At the GGA-PBE level, TaNbW$_3$ [No. 107] shows a V/N of 17 Å³ per atom.

At the SevenNet-l3i5 (machine-learned potential) level, SrLiSn [P63/mmc] shows a V/N of 29 Å³ per atom.

According to LDA, ZrSnSe$_2$Te$_2$ [No. 10] has a V/N of 28 Å³ per atom.

At the SevenNet-0 (machine-learned potential) level, ZrGe [No. 62] shows a V/N of 19 Å³ per atom.

According to PET-OMat-S (machine-learned potential), ordered Ga$_{0.25}$Al$_{0.75}$Sb$_{0.25}$As$_{0.75}$ [No. 38] has a V/N of 25 Å³ per atom.

According to SevenNet-0 (machine-learned potential), ordered In$_{0.2}$Ga$_{0.8}$P$_{0.2}$Sb$_{0.8}$ [No. 8] has a V/N of 29 Å³ per atom.

According to SevenNet-0 (machine-learned potential), MgGaAl$_{14}$ [No. 166] (remark: doubtful: it relaxed to a cell whose proportions differ from the given one's by over 8%) has a V/N of 17 Å³ per atom.

According to PET-OMAD-S (machine-learned potential), Al$_3$Ga$_3$Sb$_2$As$_4$ [No. 156] has a V/N of 25 Å³ per atom.

At the LDA level, ordered Sn$_{0.75}$Ge$_{0.25}$O$_2$ [No. 71] shows a V/N of 11 Å³ per atom.

According to PET-MAD-S 1.6 (machine-learned potential), hcp Ti has a V/N of 17 Å³ per atom. Experimentally, Ti (P63/mmc) has a volume of 17.66 Å³/atom (diffraction).

At the MACE-MPA-0 (machine-learned potential) level, SrCeO$_3$ [No. 156] shows a V/N of 16 Å³ per atom.

At the GGA-PBEsol level, S phase (MgCuAl$_2$) shows a V/N of 16 Å³ per atom. Experiment gives it a volume of 16.55 Å³/atom (diffraction).

According to GGA-PBEsol, monoclinic LiYO$_2$ [No. 14] has a V/N of 13 Å³ per atom. When LiYO2 (P21/c) is measured, the volume is 12.87 Å³/atom (diffraction).

According to GGA-PBE, Mo$_2$CoS$_4$ [No. 12] has a V/N of 15 Å³ per atom. As measured, it has a volume of 15.82 Å³/atom (diffraction).

At the rev-vdW-DF2 level, ordered W$_{0.5}$Mo$_{0.5}$S$_{0.5}$Te$_{1.5}$ [No. 26] shows a V/N of 24 Å³ per atom.

At the MACE-MPA-0 (machine-learned potential) level, TiSn$_2$SiO$_8$ [No. 12] shows a V/N of 11 Å³ per atom.